Formula & Space group & System & Theory & Result & lab value \\
\hline
KLiTa2S6 & No. 146 & - & PBEsol & mass per unit volume 4.837 g/cm3; avg. NN distance rNN 2.425 angstrom; length of lattice vector a 6.592 angstrom; lattice parameter c 16.43 angstrom; average first-shell bond length around the S site 2.496 angstrom & - \\
VNb2TaS8 & Cmmm & - & PBEsol & density of electronic states g(E) within roughly 0.4 eV on either side of the Fermi level 0.588 states/eV per atom; spin polarization near EF 12.76 %; maximum spin magnetic moment on a single atom 0.992 μB & - \\
Sn5Ge3O8 & No. 8 & at p = 1 GPa & HSE06@PBE & calculated band gap Eg 2.1 eV & - \\
ZrCo2 & No. 227 & - & MACE-MPA-0 (machine-learned potential) & cell volume per atom 14 Å3/atom & volume = 13.89 Å³/atom (diffraction) \\
MnWCoNi & No. 69 & - & LDA & longest W–X distance (X = first-shell neighbor) 2.748 angstrom & - \\
wurtzite zinc sulphide & No. 186 & uniaxial [1-100] strain of -3% & Stillinger-Weber (force field) & strain energy 4.138 meV/atom; axial stress under uniaxial loading (tensile positive) -2.294 GPa & - \\
wurtzite HgS & P63mc & - & Stillinger-Weber (force field) & arithmetic mean of the Voigt and Reuss shear moduli 24.23 GPa; Young's modulus (Voigt–Reuss–Hill average) 65.04 GPa; stiffness matrix element C11 102.7 GPa; stiffness matrix element C12 54.00 GPa; stiffness matrix element C13 49.00 GPa; stiffness matrix element C33 107.7 GPa & - \\
body-centered tetragonal tin & No. 139 & (110)-plane biaxial strain: -2.4% & LAK & cell volume per atom 29 Å3/atom & unstrained Sn (I4/mmm): volume = 29.51 Å³/atom (diffraction) \\